Simulation summary

formula, symmetry, case, theory, remark, result, lab value
LaCuTe, P4/nmm, -, r2SCAN+SOC, doubtful: it includes the strain energy of another functional's geometry, formation enthalpy -0.83 eV atom⁻¹, -
InAl2B2As5, R3m, +2.25% shear strain between [11-20] and [0001], PET-OMat-S (machine-learned potential), -, lowest ω_opt(Γ) (< 0 if imaginary) 35.26 cm⁻¹, -
RhAlI6, C2, -, PBEsol+DMFT, -, largest lasting magnetic moment of any d shell in the paramagnetic regime 0.000 μ_B; highest instantaneous on-site magnetic moment of the d electrons 1.119 μ_B, -
KCdP, P6_3/mmc, -, GAM, -, average electron effective mass 0.07 m_0, -
Nb4VMo, P-3m1, -, DFT (r2SCAN), -, average DOS within approximately ±0.2 eV of the Fermi level 1.259 states/eV per atom; free-carrier plasma energy averaged over all directions 6.455 eV; free-carrier plasma energy in the ab plane 6.434 eV; c-axis unscreened plasma energy 6.496 eV; ⟨ρλ⟩ (orientational average) 6.231 10⁻¹⁶ Ω m²; ρλ figure of merit for basal-plane transport 6.345 10⁻¹⁶ Ω m², -
Mo2Sn2PtS10, P-3m1, -, rev-vdW-DF2, doubtful: it includes the strain energy of another functional's geometry, formation enthalpy -0.53 eV atom⁻¹, -
YCoAl2, Cmcm, fixed YCoIn2 cell, SG4, -, calculated VBM–CBM gap 0.00 eV, -
Rb2CdSnBr6, R3, -, GW (G0W0@r2SCAN), -, calculated direct band gap 3.661 eV, -
Zr5VC6, P-3m1, -, DFT (r2SCAN), -, ρ 6.488 g cm⁻³; average nearest-neighbor distance 2.302 angstrom; a-axis length 3.276 angstrom; unit cell dimension c 15.95 angstrom; average distance from the Zr site to its 6 nearest neighbors 2.335 angstrom, -
BaSnF6, R-3, -, DFT (r2SCAN), -, atomic volume 14.6 Å3/atom, -
ZrNbW4, F-43m, -, hybrid DFT (HSE06), doubtful: it includes the strain energy of another functional's geometry, formation enthalpy -0.04 eV atom⁻¹, -
InGaTe2, I4/mcm, -1.5% [100] uniaxial strain, DFT (r2SCAN), -, "elastic strain energy 0.789 meV per atom; uniaxial stress (+ tensile, − compressive) -0.463 GPa", -
Ni2SiO4, Fd-3m, +1.6% (110) biaxial strain, SevenNet-0 (machine-learned potential), -, atomic volume 9.8 Å3/atom, "unstrained Ni2SiO4 (Fd-3m): volume = 9.30 Å³/atom (293 K, diffraction)"
Ga4SnSb2Se, I-42m, -, hybrid DFT (HSE06), -, atomic volume 28.0 Å3/atom, -
Al2ScPd2, C2/m, on the lattice of Mg2ScPd2, WC, -, average DOS within approximately ±0.2 eV of the Fermi level 0.332 states/eV per atom, -
IrPt2Ag, Pmmm, -, DFT (PBEsol), -, lowest ω_opt(Γ) (< 0 if imaginary) 95.88 cm⁻¹, -
As3SbSe2Te4, R3m, -, GW (G0W0@HSE06), doubtful, calculated VBM–CBM gap 0.39 eV, -
Nb2S, P4/nmm, +1% [110] uniaxial strain, HSEsol, -, calculated VBM–CBM gap 0.00 eV, -
YRh3Al2, P6/mmm, -, PET-OMat-S (machine-learned potential), -, bulk modulus B_0 142 GPa, -
Mg2HgZn2Se5, R3m, -, PET-OMat-S (machine-learned potential), -, lowest ω_opt(Γ) (< 0 if imaginary) 22.53 cm⁻¹, -
Cu2MgGeSe4, I-4, -, DFT (r2SCAN), -, average electron effective mass 0.10 m_0, -
Hg3ZnSeTe3, Pmm2, "+2.4% biaxial strain in the (001) plane, other dimensions held", PET-OMAD-S (machine-learned potential), without LO-TO splitting, maximum zone-center phonon frequency (no LO-TO splitting) 165 cm⁻¹, -
InPS3, Immm, -, DFT (r2SCAN), doubtful, hole eff. mass (directional harmonic avg.) 0.882 m_0, -
SrNi2Si, R-3m, -, DFT (r2SCAN), -, average DOS within approximately ±0.2 eV of the Fermi level 0.575 states/eV per atom; average band velocity magnitude at E_F 5.114 10⁵ m/s; free-carrier plasma energy averaged over all directions 5.536 eV; free-carrier plasma energy in the ab plane 6.675 eV; c-axis unscreened plasma energy 1.679 eV; ⟨ρλ⟩ (orientational average) 10.48 10⁻¹⁶ Ω m², -
CuAu-ordered GaAlN2, P-4m2, +1.12% shear strain between [100] and [001], HSEsol, -, calculated VBM–CBM gap 4.11 eV, -
CrB-type YSi, -, "-4.5% strain along [010], no Poisson relaxation", hybrid DFT (HSE06), -, lowest ω_opt(Γ) (< 0 if imaginary) 164.8 cm⁻¹, -
CsIrTe2, R-3m, +1.5% [0001] uniaxial strain, DFT (PBEsol), without LO-TO splitting, maximum zone-center phonon frequency (no LO-TO splitting) 176 cm⁻¹, -
YSc2InN4, P4/mmm, -, DFT (PBEsol), -, atomic volume 12.4 Å3/atom, -
VWC, P31m, -, hybrid DFT (HSE06), -, formation enthalpy -0.40 eV atom⁻¹, -
Na2LiN9, C2/m, -, SevenNet-l3i5 (machine-learned potential), -, isotropic aggregate V_S 2.115 km/s; θ_D from the mean sound velocity 296.0 K, -
orthorhombic AgAlO2, -, -, hybrid DFT (HSE06), -, lowest ω_opt(Γ) (< 0 if imaginary) 49.95 cm⁻¹, -
La4Se3O4, Amm2, "(010) plane strained biaxially by -2.4%, remaining dimensions unchanged", HISS, -, calculated direct band gap 2.174 eV, "unstrained La4Se3O4 (Amm2): band gap = 1.9 eV (powder, diffuse reflectance)"